Compound  Space group  Case  Functional  Remark  Formation energy per atom [eV/atom]  observed
Ni3Co2Fe2  Cmmm  -  BEEF-vdW  doubtful: it includes the strain energy of another functional's geometry  0.01  -
ZnCu2GeTe4  Ama2  -  SCAN+rVV10  doubtful: it includes the strain energy of another functional's geometry  -0.11  -
Cu4KRbCs6P4  Cm  -  DFT (PBEsol)  -  -0.29  -
TaHf5  P-62m  -  r2SCAN meta-GGA  -  0.09  -
Hf2Al2O7  C2/m  -  DFT (PBEsol)  -  -3.08  -
Na2AlGaTe4  Pc  -  GAM  -  -0.43  -
Rh4La3Si4  Immm  -  r2SCAN meta-GGA  -  -1.09  -
MgNaAsO4  I-4  -  RPA@r2SCAN  doubtful: it includes the strain energy of another functional's geometry  -2.19  -
BiScO3  P-1  -  r2SCAN meta-GGA  -  -2.47  -
Al2CuNi  P4/mmm  -  PET-OMat-S (machine-learned potential)  -  -0.44  -
Ir3Fe  I4/mmm  -  DFT (PBEsol)  -  -0.04  -
Heusler SnCo2Mn  -  -  r2SCAN meta-GGA  -  -0.17  formation enthalpy -62.5 kJ/mol (give or take 0.029, at 298 K, by direct synthesis calorimetry)
GaNi2Mg  P42/mmc  -  DFT (PBEsol)  -  -0.31  -
Hf2SiGeO8  Cmmm  -  MACE-MPA-0 (machine-learned potential)  -  -2.89  -
Ni2VTe6  C2/m  -  BEEF-vdW  doubtful: it includes the strain energy of another functional's geometry  -0.18  -
Al2B5N4As3  R3m  -  SOGGA  doubtful: it includes the strain energy of another functional's geometry  -0.27  -
Rh8Zr  I4/mmm  -  r2SCAN meta-GGA  -  -0.27  -
AlCoBa2  R3m  -  HSE06 hybrid DFT  -  0.23  -
Au2VNb3  P-1  -  r2SCAN meta-GGA  -  -0.11  -
Cu5Co3  P4/mmm  -  SCAN+rVV10  -  0.11  -
AuPtAs2  P-3m1  -  MS2  -  -0.10  -
Bi2Sb2STe5  -  free-standing 2D crystal  DFT-LDA  doubtful: it includes the strain energy of another functional's geometry  -0.15  -
Cd2SnCaO4  Aem2  -  DFT (PBEsol)  -  -1.58  -
Ag3PTe4  P-43m  -  HSE06 hybrid DFT  doubtful: it includes the strain energy of another functional's geometry  0.00  -
CuAgCr2  P4/mmm  -  PET-OMat-S (machine-learned potential)  -  0.53  -
LaSiNbO6  P-31c  -  SevenNet-l3i5 (machine-learned potential)  -  -2.87  -
CoAgNa2Cl6  P-3m1  -  r2SCAN meta-GGA  -  -1.20  -
AlCsTe2  Immm  -  WC  doubtful: it includes the strain energy of another functional's geometry  -0.84  -
Al8Fe4La  I4/mmm  FM  DFT (PBEsol)  -  -0.40  -
CrK2As2O8  Pba2  -  PBE+U  -  -1.92  -
Hg5Se4Te  Immm  -  DFT (PBEsol)  -  -0.09  -
Sn2NiCu3Au2  Amm2  -  MACE-MPA-0 (machine-learned potential)  -  -0.01  -